Zr3IrCoNiAl3 in P-62c by vdW-DF-C09 (remark: doubtful: it includes the strain energy of another functional's geometry) → formation energy per atom -0.7 eV/atom
o-silicon phosphide by rev-vdW-DF2 → harmonic mean of the directional hole effective masses 0.719 m_e
Pt₄Te in P-42₁c, in the unit cell of Pt₄Se by DFT-HSE06 → theoretical band gap Eg 0.0 eV
CdKRbO₂ in I4mm, (001) biaxial strain, ε = +1.5% by MACE-MPA-0+D3(BJ) (machine-learned potential) → V/N 24 Å³/atom
ordered Sr₂.₅Ca₀.₅Li₂ in P4/mmm by DFT-PBEsol → formation energy per atom 0.0 eV/atom
CoNi12Li3 in P4/mmm by DFT-r2SCAN → magnetization M 0.6 μ_B/atom
NbAlPb₂O₆ in Fm-3m by vdW-DF2 (remark: without LO-TO splitting) → ω_max(Γ) 741 cm-1
BaCuMnTe3 in P21/m by vdW-DF → magnetization M 0.7 μ_B/atom
Mg₅SnSe₄Te₂ in P3m1 by PET-OMat-S (machine-learned potential) → V/N 31 Å³/atom
ordered Ga₀.₅In₀.₅As₀.₇₅Sb₀.₂₅ in P3m1 by HISS (remark: without LO-TO splitting) → ω_max(Γ) 265 cm-1
Ti₃N₂O in C2/m, in the unit cell of Ti₃C₂O by DFT-PBEsol → bulk modulus B0 225 GPa
AuKSe₂O₈ in P-1, in the unit cell of KAuS₂O₈ by DFT (LDA) → conduction-band effective mass 2.40 m_e
Zr2W2N3 in C2/m, -1.6% uniaxial strain along [100] by DFT-r2SCAN → V/N 12 Å³/atom
Cs₃H₂F in Cmmm by rSCAN → conduction-band effective mass 0.51 m_e
Cu₄RhMo in F-43m by r²SCAN-L → V/N 13 Å³/atom
AgCo₂ in I4/mmm by vdW-DF-cx → electronic density of states near the Fermi level (within about 0.2 eV) 0.815 states/eV per atom, average Fermi velocity 3.624 10⁵ m/s, spin polarisation near the Fermi level -61.63 %, max. atomic spin moment ms 1.602 Bohr magnetons
Pd₄Fe₃ in C2/m by DFT-r2SCAN → formation energy per atom -0.1 eV/atom
Y₈ON in C2, (010) biaxial strain, ε = -1.5% by AM05 → electronic density of states near the Fermi level (within about 0.2 eV) 1.283 states/eV per atom
In₃SrBa₂Ge₃H₃ in R3 by DFT-PBEsol → median energy of optical transitions 2.290 eV, harmonic mean of the directional hole effective masses 0.751 m_e
alpha-manganese sulfate by DFT-PBEsol → magnetization M 0.8 μ_B/atom
SnFe₃ in P6₃/mmc by TM → magnetization M 1.7 μ_B/atom; vs lab value: saturation moment per atom 1.7 μB (single crystal, 2 K, SQUID magnetometry)
Sr3Cd2P4 in C2/m by SOGGA → V/N 24 Å³/atom
ordered NbS₁.₅Te₀.₅, 2D form by DFT (LDA) (remark: doubtful) → work function φ 5.9 eV
Co5In2Ni in R3m, +2% biaxial strain in the (10-10) plane by DFT-HSE06 → theoretical band gap Eg 0.0 eV
RuPbO₃ in Pnma, at 6 GPa by DFT-r2SCAN → electronic density of states near the Fermi level (within about 0.4 eV) 0.351 states/eV per atom, spin polarisation near the Fermi level -60.08 %, max. atomic spin moment ms 1.187 Bohr magnetons
Al₃B₃N₄P₂ in P3m1 by rev-vdW-DF2 → V/N 11 Å³/atom
Li7TaO6 in R3, +1% biaxial strain in the (10-10) plane by PET-MAD-S 1.6+D3(BJ) (machine-learned potential) → ΔE vs. the undeformed cell 1.209 meV atom⁻¹, mean in-plane stress (negative in compression) 2.073 GPa
Ga₂Mo₅C₃ in R-3m by DFT-r2SCAN → formation energy per atom -0.1 eV/atom
NaO₂I in C2/c by MACE-MPA-0 (machine-learned potential) → Hill shear modulus 12.20 GPa, isotropic Young's modulus in the Voigt–Reuss–Hill (VRH) scheme 31.11 GPa, Voigt-Reuss-Hill Poisson ratio ν_VRH 0.275, polycrystalline longitudinal sound velocity 3.093 km/s, polycrystalline transverse sound velocity 1.723 km/s, θD from elastic constants 216.4 K
NiCo₃ in I4/mmm, +2% axial strain in the [110] direction by SevenNet-0 (machine-learned potential) → ΔE vs. the undeformed cell 2.317 meV atom⁻¹, σ (uniaxial, tension positive) 3.360 GPa
Sn2GeSi in P-6m2 by DFT-r2SCAN → a-axis lattice constant 4.279 Å, lattice parameter c 14.09 Å, density ρ 5.027 g/cm^3, mean NN distance 2.566 Å
Au₄AgBa₂Sb₃ in P-4m2 by PET-OMat-S (machine-learned potential) → V/N 27 Å³/atom